AlBN2 (R3m), (11-20) surface, 14.2 Å film by DFT-PBE (remark: doubtful: the cells may differ in a second way, such as a distortion that only some of them made, so their differences needn't come from the stated change) => calculated smallest direct gap 2.336 eV
TiSiN2O (Cc) by DFT-PBEsol => calculated smallest direct gap 2.515 eV
cadmium chloride (R-3m), two-dimensional crystal, 3 layers by DFT (LDA) => calculated smallest direct gap 3.362 eV [experiment: bulk CdCl2 (R-3m): band gap 6.4 eV (single crystal, near-normal-incidence reflectance)]
ordered GeS0.5Se0.5 (P21/m), two-dimensional crystal, 2 layers by PBE0@PBE => calculated smallest direct gap 2.603 eV [experiment: bulk GeS0.5Se0.5 (alloy, Pnma): smallest direct gap 1.38 eV (polarised absorption and photoreflectance)]
ordered Ge0.25Si0.75 (R3m), (11-20) surface, 5.9 Å film, hydrogen-capped by HSE06@PBE => calculated smallest direct gap 2.150 eV
Mo3SSe4Te (Cm) by DFT (LDA) => calculated smallest direct gap 1.121 eV
InAlPAs (R3m) by HSE06@PBE => calculated smallest direct gap 1.972 eV
ordered In0.5Ga0.5S (Pmn21) by WC => calculated smallest direct gap 1.644 eV
Cd3SSeTe (P3m1) by hybrid DFT (HSE06) => calculated smallest direct gap 0.920 eV
In2AlAs3 (P3m1), (11-20) surface, 4.3 Å film by hybrid DFT (HSE06) => calculated smallest direct gap 2.441 eV
Cd3Hg2S4Se (R3m), (11-20) surface, 6.4 Å film by PBEsol+D3 => calculated smallest direct gap 1.511 eV
cadmium metastannate, (0001) thin film, about 15 Å thick (on the ordered crystal's own axes), with Zn for the outermost Cd by PBE+D3 => calculated smallest direct gap 1.723 eV
CdZnSSe (R3m), (11-20) surface, 6.1 Å film by PBE0@PBE => calculated smallest direct gap 3.533 eV [experiment: Cd0.5Zn0.5S0.5Se0.5 (wurtzite, P63mc): band gap 2.45 eV (film, 300 K, optical transmission)]
Ta2O5 (Cmmm), (010) surface, 6.5 Å film by PBE0@PBE => calculated smallest direct gap 5.455 eV [experiment: bulk Ta2O5 (Amm2): band gap 4.0 eV (powder, diffuse reflectance)]
Cd2ZnS3 (I-4m2), (100) surface, 8.1 Å film by r²SCAN+D3(BJ) => calculated smallest direct gap 2.180 eV
Mg5CdO6 (C2/m), (100) surface, 13.9 Å film by DFT-PBE => calculated smallest direct gap 1.061 eV